Calculated properties

## U3Cu3Sn4 (space group I-43d)
DFT-r2SCAN results
average volume per atom: 22.2 Å³ per atom

## InSe<sub>2</sub> (indium selenide) (space group C2/m, #12)
r²SCAN+rVV10 results
average volume per atom: 26.2 Å³ per atom

## BaPbI (barium lead iodide) (space group R-3m, #166)
vdW-DF3-opt2 results
average volume per atom: 44.7 Å³ per atom

## CsTh<sub>2</sub>Al<sub>4</sub>Si<sub>6</sub> (cesium thorium aluminum silicide) (space group P-3m1, #164)
DFT-r2SCAN results
average volume per atom: 23.1 Å³ per atom

## intermetallic Mn<sub>2</sub>Pt<sub>2</sub>Cu<sub>3</sub> (space group C2/m, #12)
DFT-r2SCAN results
average volume per atom: 13.5 Å³ per atom

## Bi<sub>2</sub>Sb<sub>2</sub>SiO<sub>8</sub> (space group Pcca, #54)
DFT-r2SCAN results
average volume per atom: 15.4 Å³ per atom

## BaCaZrF<sub>8</sub> (barium calcium zirconium fluoride) (space group C2/c, #15)
DFT-HSE06 results
average volume per atom: 13.6 Å³ per atom

## ThOTe (space group P4/nmm)
DFT-r2SCAN results
average volume per atom: 24.4 Å³ per atom
experiment: volume = 21.27 Å³/atom (100 K, diffraction)

## galena (lead(II) sulfide) (space group Fm-3m, #225)
vdW-DF3-opt2 results
average volume per atom: 26.4 Å³ per atom
experiment: volume = 26.15 Å³/atom (diffraction)

## Sc<sub>3</sub>ThZrCN<sub>4</sub> (space group Cm, #8)
DFT-r2SCAN results
average volume per atom: 13.2 Å³ per atom

## intermetallic LiScPd<sub>2</sub> (space group Fm-3m, #225)
DFT-r2SCAN results
average volume per atom: 15.7 Å³ per atom

## CsPd<sub>2</sub>AlGe (cesium palladium aluminum germanide) (space group P4/nmm, #129)
DFT-PBEsol results
average volume per atom: 26.3 Å³ per atom